First-principles data

We ran EAM (force field) on PbAu3 (space group Pm-3m) and found that its volume is 20.1 Å³/atom.
We ran PET-OMat-S+D3(BJ) (machine-learned potential) on ordered Ge0.75Si0.25 (space group P3m1) and found that its volume is 22.2 Å³/atom.
We ran PBE on rock-salt SrS (space group Fm-3m) (-0.5% uniaxial strain along [001]) and found that its volume is 28.0 Å³/atom. Measurements on unstrained SrS (Fm-3m) find a volume of 27.14 Å³/atom (diffraction).
We ran r2SCAN on niobium carbide (space group P-6m2) and found that its volume is 11.6 Å³/atom. When NbC (Fm-3m) is measured, the volume is 11.16 Å³/atom (diffraction).
When WVSi4 (space group P4/mmm) is calculated with PBEsol, the volume is 12.9 Å³/atom.
We ran AM05 on sodium chloride (at 6 GPa) and found that its volume is 19.3 Å³/atom. When NaCl (Fm-3m) at ambient pressure is measured, the volume is 22.19 Å³/atom (diffraction).
When rock-salt strontium selenide is calculated with PET-OMAD-S (machine-learned potential), the volume is 29.7 Å³/atom. In the lab, SrSe (Fm-3m) shows a volume of 30.23 Å³/atom (diffraction).
When rock-salt scandium nitride (space group Fm-3m) is calculated with r2SCAN, the volume is 11.4 Å³/atom. In experiments on it, the volume is 11.39 Å³/atom (diffraction).
When wurtzite MgS (space group P63mc) is calculated with AM05, the volume is 22.7 Å³/atom. In the lab, MgS (Fm-3m) shows a volume of 17.61 Å³/atom (diffraction).
When fluorite CdF2 (space group Fm-3m) is calculated with BLYP+D3, the volume is 13.9 Å³/atom. In experiments on it, the volume is 13.03 Å³/atom (diffraction).
When calcite CaCO3 (space group R-3c) is calculated with PET-OMat-S (machine-learned potential), the volume is 12.7 Å³/atom. Experimentally, CaCO3 (R-3c) has a volume of 12.27 Å³/atom (diffraction).
When niccolite (nickel arsenide) (at 4 GPa) is calculated with PET-OMAD-S (machine-learned potential), the volume is 13.6 Å³/atom. When NiAs (P63/mmc) at ambient pressure is measured, the volume is 14.07 Å³/atom (diffraction).